Computed values

monoclinic TaPb2LaO6 (C2/m, #12), -1.2% biaxial strain parallel to (001) / DFT (r2SCAN) / volume 15.4 Å³ per atom
tetragonal SnGeO4 (P-42_1m, #113) / DFT (PBEsol) / elastic constant C13 151.4 GPa / elastic constant C33 465.5 GPa / elastic constant C44 105.1 GPa / Poisson's ratio (Hill average) 0.282 / longitudinal speed of sound in a polycrystal 7.260 km/s / transverse speed of sound in a polycrystal 4.003 km/s
rhombohedral InAuI4 (R-3m, #166) / PBE+D3(BJ) / formation energy -0.46 eV per atom
tetragonal Hf2CaSrO6 (I-42m, #121), under biaxial strain of -3.6% in the (001) plane, other dimensions fixed / DFT (LDA) / electron effective mass 1.07 electron masses
orthorhombic HgMg3STe3 (Pmm2, #25), uniaxial strain ∥ [100]: -0.5% / vdW-DF2 / calculated band gap 1.28 eV
hexagonal AlTi (P-6m2, #187), +1.6% biaxial strain parallel to (11-20) / PET-OMat-S (machine-learned potential) (remark: without LO-TO splitting) / highest zone-center phonon 317 cm⁻¹
Fe2CoMo3O12 (Cmm2) / PBE+U / largest spin moment on one atom 4.300 μB
Al2Ga3N3Sb2 (R3m) / DFT (LDA) / volume 16.5 Å³ per atom
2H-CuScO2 (P6_3/mmc, #194), -1.6% biaxial strain parallel to (0001) / rigid-ion Morse (force field) / volume 12.4 Å³ per atom; vs experiment: unstrained CuScO2 (P63/mmc): volume 12.77 Å³/atom (50 K, diffraction)
CrNiAs (P-62m), +4.5% shear strain between [11-20] and [1-100] / DFT (r2SCAN) / density of states within about 0.2 eV of the Fermi level 0.262 states/eV per atom / spin polarisation near the Fermi level 6.67 % / largest spin moment on one atom 3.358 μB; vs experiment: unstrained CrNiAs (P-62m): ordered moment 1.25 μB (powder, for Cr, neutron diffraction)
Ba2BiTaO6 (R-3), +0.8% biaxial strain in the (0001) plane / DFT (PBEsol) / lowest optical phonon at the zone centre (negative if imaginary) 44.46 cm⁻¹
FePtPd (P3m1), on the lattice of FePtNi / DFT (r2SCAN) / density of states within about 0.2 eV of the Fermi level 0.612 states/eV per atom / mean Fermi velocity 5.552 10⁵ m/s / spin polarisation near the Fermi level -52.73 % / largest spin moment on one atom 3.152 μB
tetragonal Al4As3PO16 (I-4, #82) / DFT (PBE) / lattice constant a 7.277 Å / lattice constant c 15.20 Å / density 2.556 g/cm³ / mean distance to the nearest neighbour 1.679 Å / shortest distance from Al to its first shell of neighbours 1.755 Å / longest distance from Al to its first shell of neighbours 1.766 Å
monoclinic Mo2WNb (P2/m, #10), +2% biaxial strain parallel to (001) / DFT (PBE) / lattice constant a 2.827 Å / lattice constant b 4.598 Å / lattice constant c 5.238 Å / density 11.63 g/cm³ / mean distance to the nearest neighbour 2.731 Å / shortest distance from Nb to its first shell of neighbours 2.739 Å
monoclinic AlGa3P4 (Cm, #8), +2% biaxial strain parallel to (010) / HSE06@PBE / calculated band gap 2.13 eV
orthorhombic Cd3MgO4 (Amm2, #38) / DFT (r2SCAN) / formation energy -1.57 eV per atom
Ta3Mo3ZnGe (R3), +1.6% uniaxial strain along [0001] / DFT (PBE) / volume 16.3 Å³ per atom
orthorhombic VMnBa2O6 (Pmm2, #25), +3% biaxial strain parallel to (001) / DFT (PBEsol) / magnetic moment 0.38 μB per atom
MgCu2-type Al2La / DFT (PBEsol) / volume 21.8 Å³ per atom
cubic perovskite CsCdF3 (Pm-3m) / DFT (r2SCAN) / formation energy -2.73 eV per atom
monoclinic Al3InCd2O8 (Cm, #8) / PW91 / calculated band gap 1.21 eV
trigonal Hg3CdS2Se2 (P3m1, #156) / PET-OMAD-S (machine-learned potential) / lowest optical phonon at the zone centre (negative if imaginary) 18.14 cm⁻¹
orthorhombic CoB (Pnma, #62), uniaxial strain ∥ [010]: +1.2% / PET-OMat-S (machine-learned potential) / volume 7.8 Å³ per atom; vs experiment: unstrained CoB (Pnma): volume 7.86 Å³/atom (diffraction)
monoclinic SnGe7Se5Te3 (Pm, #6), +3% biaxial strain parallel to (001) / rev-vdW-DF2 / volume 27.0 Å³ per atom
IrPt3Si4 (Pm) / PET-OMat-S (machine-learned potential) / volume 15.1 Å³ per atom
Al3N2As (P3m1) / MACE-MPA-0 (machine-learned potential) / volume 14.0 Å³ per atom
monoclinic GeSi3O8 (C2/m, #12), +0.75% biaxial strain parallel to (100) / HSE06@PBE / calculated band gap 5.76 eV
Pb6OS5 (C2/m) / SevenNet-0 (machine-learned potential) / lowest optical phonon at the zone centre (negative if imaginary) -108.0 cm⁻¹
alpha-SnSe / MACE-MPA-0 (machine-learned potential) (remark: doubtful: it includes the strain energy of another functional's geometry) / energy relative to the Cmcm structure -9.54 meV/atom
Mg2AsBr (R-3m), +0.5% biaxial strain in the (10-10) plane / DFT (PBE) / energy relative to the unstrained cell 0.108 meV/atom / mean in-plane stress, positive in tension 0.155 GPa
monoclinic Zn5CuO6 (Cm, #8) / MACE-MPA-0 (machine-learned potential) (remark: without LO-TO splitting) / highest zone-center phonon 504 cm⁻¹
ZrPdSe4 (P2/m) / WC (remark: doubtful: it includes the strain energy of another functional's geometry) / formation energy -0.74 eV per atom